First-principles data

According to rev-vdW-DF2, AuBiH4 (gold bismuth hydride) [#65] (pressurized to 4 GPa) has a mean atomic volume of 11.8 Å3/atom. According to PET-OMAD-S (machine-learned potential), LiPt2S3 (lithium platinum sulfide) [#166] has a mean atomic volume of 18.4 Å3/atom. Experimentally, unstrained K4ZnP2 (R-3m) has a volume of 34.53 Å³/atom (diffraction). According to LDA, K4ZnP2 [C2221] (+4.5% biaxial strain in the (001) plane) has a mean atomic volume of 30.8 Å3/atom. According to rev-vdW-DF2, ordered MoS0.25Se1.75 [#6] (+0.75% biaxial strain parallel to (001)) has a mean atomic volume of 20.4 Å3/atom. When CsCuBr3 (C2221) is measured, the volume is 30.98 Å³/atom (diffraction). At the PBEsol level, cesium copper tribromide (CsCuBr3) [#20] shows a mean atomic volume of 29.6 Å3/atom. According to PBE, Sc2In3Al3N8 (scandium indium aluminum nitride) [#35] has a mean atomic volume of 13.5 Å3/atom. In the lab, InN (P63mc) shows a volume of 15.39 Å³/atom (diffraction). At the PBE+D3(BJ) level, zinc-blende indium nitride shows a mean atomic volume of 16.0 Å3/atom. At the PBEsol level, BaPbTi2O6 [Pmm2] shows a mean atomic volume of 12.7 Å3/atom.